Pd1 Sn4 in Ccce, no. 68 by GGA-PBEsol => average volume per atom 24 Å^3/atom [experiment: volume = 23.55 Å³/atom (diffraction)]
Ag2 Br3 Li1 in Cmmm, no. 65 by PET-OMat-S (machine-learned potential) => average volume per atom 24 Å^3/atom
Al3 Ga6 In2 P12 Sb1 in C2, no. 5 by r²SCAN => average volume per atom 22 Å^3/atom
Co1 Ni1 Si4 in P4/mmm, no. 123 by LDA => average volume per atom 12 Å^3/atom
Zn4Zr2SiGeN8 in P1 by r²SCAN => average volume per atom 12 Å^3/atom
Ag1 K2 Nb1 S4 in Fddd, no. 70 by SevenNet-l3i5 (machine-learned potential) => average volume per atom 29 Å^3/atom [experiment: volume = 27.62 Å³/atom (diffraction)]
rock salt rubidium bromide in Fm-3m, no. 225 by GGA-PBEsol => average volume per atom 40 Å^3/atom [experiment: volume = 40.65 Å³/atom (diffraction)]
Si2 Ta1 Ti1 in Immm, no. 71 by GGA-PBE => average volume per atom 15 Å^3/atom
hcp manganese metal by GGA-PBE => average volume per atom 11 Å^3/atom [experiment: Mn (I-43m): volume = 12.20 Å³/atom (diffraction)]
MoW2GeSi5 in Cm by PET-OMAD-S (machine-learned potential) => average volume per atom 14 Å^3/atom
Ti3GeO8 in P3m1 by GGA-PBEsol => average volume per atom 23 Å^3/atom
Li2 Nb1 O6 Ta1 in R-3, no. 148 by GGA-PBEsol => average volume per atom 11 Å^3/atom
Al4 Ga1 In1 N6 in Cm, no. 8 by GGA-PBEsol => average volume per atom 11 Å^3/atom
Mg1 Se2 Zn1 in R-3m, no. 166 by MACE-MPA-0 (machine-learned potential) => average volume per atom 20 Å^3/atom
As1 Ga1 Ni1 Pd1 in Pmn2_1, no. 31 by r2SCAN+rVV10 => average volume per atom 15 Å^3/atom
YSc3GaN5 in P1 by GGA-PBEsol => average volume per atom 12 Å^3/atom
Ga4Ta3NbO16 in I-42m by r²SCAN => average volume per atom 12 Å^3/atom
copper chromium diselenide (CuCrSe2) in R3m, no. 160 by PET-OMat-S (machine-learned potential) => average volume per atom 19 Å^3/atom [experiment: volume = 18.89 Å³/atom (diffraction)]
2H-SnS2 in P-3m1 by PET-OMat-S+D3(BJ) (machine-learned potential) => average volume per atom 23 Å^3/atom
Ge1 O8 Si2 Sn1 in Immm, no. 71 by GGA-PBE => average volume per atom 10 Å^3/atom
TaFe in Pm-3m by RPBE => average volume per atom 15 Å^3/atom
BiNb2Ge2Sb in P4mm by PET-OMat-S (machine-learned potential) => average volume per atom 20 Å^3/atom
InVC2 in R3m by PET-OMat-S (machine-learned potential) => average volume per atom 14 Å^3/atom
Na2 S2 Zn1 in Ibam, no. 72 by GGA-PBEsol => average volume per atom 21 Å^3/atom
tetrataenite (NiFe) by GGA-PBEsol => average volume per atom 11 Å^3/atom [experiment: volume = 11.49 Å³/atom (diffraction)]
Al10 B1 Ga1 N12 in P1, no. 1 by GGA-PBE => average volume per atom 10 Å^3/atom
C in P43212 by PET-MAD-S 1.6 (machine-learned potential) => average volume per atom 6 Å^3/atom [experiment: C (Fd-3m): volume = 5.67 Å³/atom (303 K, diffraction)]
C1 Nb2 O1 in Imm2, no. 44 by r²SCAN => average volume per atom 11 Å^3/atom
CaBe2As2 in P-3m1 by PET-OMat-S+D3(BJ) (machine-learned potential) => average volume per atom 17 Å^3/atom
Si5 Sn1 in Amm2, no. 38 by r²SCAN => average volume per atom 22 Å^3/atom
aluminium arsenide (AlAs) by GFN1-xTB (tight binding) => average volume per atom 22 Å^3/atom [experiment: volume = 22.67 Å³/atom (diffraction)]
Cd4 S1 Se2 Te1 in Pmm2, no. 25 by PET-OMat-S (machine-learned potential) => average volume per atom 30 Å^3/atom